Q: What does PBEsol give for HfSn3O8 (Immm, No. 71)?
A: The calculated largest Eg near the Fermi energy is 1.684 eV and the calculated gap between the highest occupied and lowest unoccupied levels is 1.684 eV.

Experimentally, CuBS2 (I-42d) has an optical gap of 3.61 eV (at an unstated temperature, by diffuse reflectance, on a powder).
Q: What does DSH give for arsenic on the copper site in CuBS2 (I-42d, No. 122) (25% As-doped)?
A: The calculated largest Eg near the Fermi energy is 1.129 eV and the calculated gap between the highest occupied and lowest unoccupied levels is 1.129 eV.

Task: estimate the PBEsol0 result for YInSe3 (P3m1, No. 156).
Answer: calculated largest Eg near the Fermi energy 2.154 eV and calculated gap between the highest occupied and lowest unoccupied levels 2.154 eV

In the lab, SiO2 (phase not stated) shows a band gap of 9.0 eV (300 K).
Q: What does AM05 give for SiO2 (Cc, No. 9)?
A: The calculated largest Eg near the Fermi energy is 5.800 eV and the calculated gap between the highest occupied and lowest unoccupied levels is 5.800 eV.